Computed values

compound, space group, case, method, remark, result, experiment
TiNbN (titanium niobium nitride), P4/nmm, -, BEEF-vdW, -, mean density of states in a window of roughly ±0.4 eV centred on E_F 0.598 states/eV per atom, -
In4NSbAs2, Pm, -, rMS-RPBEl, -, mean density of states in a window of roughly ±0.4 eV centred on E_F 0.126 states/eV per atom, -
MoWS6 (molybdenum tungsten sulfide), C2/m, -, HISS, -, "mean density of states in a window of roughly ±0.4 eV centred on E_F 0.403 states/eV per atom; shear modulus (VRH average) 59.73 GPa; VRH-averaged elastic modulus E 147.6 GPa; highest zone-center phonon frequency of the computed cell 487.6 cm-1; ν (Hill average) 0.235; speed of sound (longitudinal, polycrystalline) 5.755 km s⁻¹", -
Ba3FeNb2O9 (barium iron niobium oxide), P-3m1, -, LDA, -, mean density of states in a window of roughly ±0.4 eV centred on E_F 0.178 states/eV per atom; electron spin polarization in an energy window around E_F -98.54 %; largest atomic spin magnetic moment 3.457 Bohr magnetons, -
Au4Al2Sn3BiSb2, I-42m, -, r²SCAN, -, mean density of states in a window of roughly ±0.4 eV centred on E_F 0.375 states/eV per atom, -
La3SbBiAs, C2/c, external pressure of 1 GPa, r²SCAN, -, mean density of states in a window of roughly ±0.4 eV centred on E_F 0.126 states/eV per atom, -
Mo2Ru2CoIrSi6, Fmm2, shear strain of +1.2% between the [010] and [001] directions, HISS, -, mean density of states in a window of roughly ±0.4 eV centred on E_F 0.291 states/eV per atom; strain energy E_s 0.341 meV per atom; τ_shear 0.618 GPa, -
Pt2Pd3Cu, P4/mmm, -, LDA, -, mean density of states in a window of roughly ±0.4 eV centred on E_F 1.374 states/eV per atom, -
Co3RuPd4Si4 (cobalt ruthenium palladium silicide), I-42m, -, r²SCAN+rVV10, -, mean density of states in a window of roughly ±0.4 eV centred on E_F 0.558 states/eV per atom; electron spin polarization in an energy window around E_F -57.14 %; largest atomic spin magnetic moment 1.329 Bohr magnetons, -
Zr4Te3Se, I4mm, -, r²SCAN+D3(BJ), -, mean density of states in a window of roughly ±0.4 eV centred on E_F 0.529 states/eV per atom; highest zone-center phonon frequency of the computed cell 212.4 cm-1; formation energy referenced to the P4/nmm phases of ZrTe and ZrSe 17.02 meV per atom, -
Sc3PS2, C2/m, -, BLYP, -, mean density of states in a window of roughly ±0.4 eV centred on E_F 0.484 states/eV per atom, -
Co2HfV intermetallic, P4/mmm, -, r²SCAN-L, -, mean density of states in a window of roughly ±0.4 eV centred on E_F 0.800 states/eV per atom; electron spin polarization in an energy window around E_F 77.20 %; largest atomic spin magnetic moment 1.197 Bohr magnetons; formation energy referenced to the Pm-3m phases of CoV and CoHf 59.99 meV per atom, -
Ba3La3AlGa2Si3, C2, lattice fixed to that of Ca3La3AlGa2Si3, r²SCAN, -, mean density of states in a window of roughly ±0.4 eV centred on E_F 0.553 states/eV per atom, -
BaCa3Ir2Ag2N2, Fmmm, -, PBEsol, -, mean density of states in a window of roughly ±0.4 eV centred on E_F 0.375 states/eV per atom; shear modulus (VRH average) 41.20 GPa; VRH-averaged elastic modulus E 105.6 GPa; highest zone-center phonon frequency of the computed cell 904.8 cm-1; formation energy referenced to the P4/mmm phases of Ba2IrAgN and Ca2IrAgN 45.72 meV per atom; ν (Hill average) 0.282, -
cubic spinel MgV2O4, -, +0.8% strain applied along the [001] axis, r²SCAN, not the ground state, "mean density of states in a window of roughly ±0.4 eV centred on E_F 0.510 states/eV per atom; electron spin polarization in an energy window around E_F 99.58 %; largest atomic spin magnetic moment 1.647 Bohr magnetons; strain energy E_s 0.115 meV per atom; σ (uniaxial, tension positive) 0.436 GPa", "MgV2O4 (Fd-3m): ordered moment = 0.47 μB (for V, the component along c, at a low temperature, by neutron diffraction, on a single crystal)"
WIn2SbO8, Cmmm, -, r²SCAN-L, -, mean density of states in a window of roughly ±0.4 eV centred on E_F 0.121 states/eV per atom, -
MnPd3O6, Cmmm, -, mBEEF, -, mean density of states in a window of roughly ±0.4 eV centred on E_F 0.331 states/eV per atom; electron spin polarization in an energy window around E_F -3.59 %; largest atomic spin magnetic moment 4.292 Bohr magnetons, -
Ga2Al5As5Bi2, R3m, -, PBEsol, -, mean density of states in a window of roughly ±0.4 eV centred on E_F 0.105 states/eV per atom; shear modulus (VRH average) 29.62 GPa; VRH-averaged elastic modulus E 76.24 GPa; elastic tensor component C11 104.3 GPa; elastic tensor component C12 41.37 GPa; elastic tensor component C13 33.21 GPa, -
Ni3PdZn8 intermetallic, Pm-3m, -, MS-PBEl, doubtful, mean density of states in a window of roughly ±0.4 eV centred on E_F 0.394 states/eV per atom, -
TaNb2Au6Al3 intermetallic, Cmmm, -, HSEsol, -, mean density of states in a window of roughly ±0.4 eV centred on E_F 0.383 states/eV per atom, -
Co2SnPb3, Fmm2, -, r²SCAN, -, mean density of states in a window of roughly ±0.4 eV centred on E_F 0.752 states/eV per atom; highest zone-center phonon frequency of the computed cell 165.7 cm-1, -
Au4Mg3In5 intermetallic, P-43m, -, LDA, -, mean density of states in a window of roughly ±0.4 eV centred on E_F 0.359 states/eV per atom, -
TiNiPd2 intermetallic, F222, -, LDA, -, mean density of states in a window of roughly ±0.4 eV centred on E_F 0.756 states/eV per atom; formation energy referenced to the I4/mmm phases of TiPd3 and TiNi3 34.15 meV per atom, -
V2CN, P3m1, -, PBEsol, -, mean density of states in a window of roughly ±0.4 eV centred on E_F 0.665 states/eV per atom; shear modulus (VRH average) 194.4 GPa; VRH-averaged elastic modulus E 487.9 GPa; elastic tensor component C11 582.8 GPa; elastic tensor component C12 182.9 GPa; elastic tensor component C13 226.3 GPa, -